First-principles data

According to r2SCAN+D3(BJ), a Cu atom occupying a Cd lattice site (site 1 of 2) in Zn<sub>2</sub>Cd<sub>2</sub>Se<sub>3</sub>Te (R3m, rhombohedral) (1-in-8 replacement) (remark: doubtful: it includes the strain energy of another functional's geometry) has a ΔE<sub>sub</sub> of 1.60 eV.
According to HSE06, a neutral Al-on-C antisite in NbAlCN (P3m1, trigonal) (36-atom supercell, referenced to the pure elements) (remark: doubtful: it includes the strain energy of another functional's geometry) has a formation energy E<sub>f</sub> of 3.84 eV.
According to PBEsol, the neutral Cu self-interstitial in PbCuK<sub>2</sub>N<sub>6</sub>O<sub>12</sub> (Fmmm, orthorhombic) (44-atom supercell, referenced to the pure elements) (remark: doubtful) has a formation energy E<sub>f</sub> of 1.49 eV.
According to HSE06, Ge substituting for Sn in Ti3Sn (Pm-3m) (1 in 8) has a ΔE<sub>sub</sub> of -0.38 eV.
At the M11 level, a P atom occupying a N lattice site (6-fold site) in Mg<sub>3</sub>N<sub>2</sub> (P6<sub>3</sub>/mmc, hexagonal) (1-in-28 replacement) shows a theoretical maximum bandgap in the neighbourhood of the Fermi energy of 7.846 eV and a theoretical occupied-unoccupied gap of 7.846 eV. In experiments on undoped Mg3N2 (Ia-3), the band gap is 2.8 eV.
At the r2SCAN level, the neutral S self-interstitial in InNb<sub>6</sub>S<sub>8</sub> (P3, trigonal) (supercell of 30 atoms) (remark: doubtful: the average over energy may be far from the value at the Fermi level itself, and can even change the other way) shows a mean density of states in a window of roughly ±0.4 eV centred on E<sub>F</sub> of 0.221 states/eV per atom.
According to optPBE-vdW, the (100) facet of CaCs<sub>2</sub>I<sub>4</sub> (I4/mmm, tetragonal) (thickness t = 15.1 Å) (remark: doubtful: it includes the strain energy of another functional's geometry) has a γ<sub>surf</sub> of 0.19 J/m^2.
At the HSE06 level, a neutral Ca vacancy defect (site 1 of 3) in AlMg<sub>4</sub>Ca<sub>5</sub> (P4/mmm, tetragonal) (40-atom supercell, referenced to the pure elements) (remark: doubtful: it includes the strain energy of another functional's geometry) shows a formation energy E<sub>f</sub> of 1.20 eV.
According to HSE06, the (10-11) facet of Mo<sub>2</sub>WV<sub>2</sub> (R-3m, rhombohedral) (thickness t = 3.6 Å) has a work function of 3.69 eV.
At the PBEsol level, ZnPd<sub>2</sub>Y<sub>3</sub> (P-3m1, trigonal) shows a formation energy from the elements of -0.69 eV atom⁻¹.
At the r2SCAN level, an In atom occupying a Sb lattice site in PtSbSe (P2<sub>1</sub>3, cubic) (1-in-16 replacement) shows a mean density of states in a window of roughly ±0.4 eV centred on E<sub>F</sub> of 0.392 states/eV per atom.
According to LDA, Be2Ge2PAs3 (C2) has a formation energy from the elements of -0.20 eV atom⁻¹.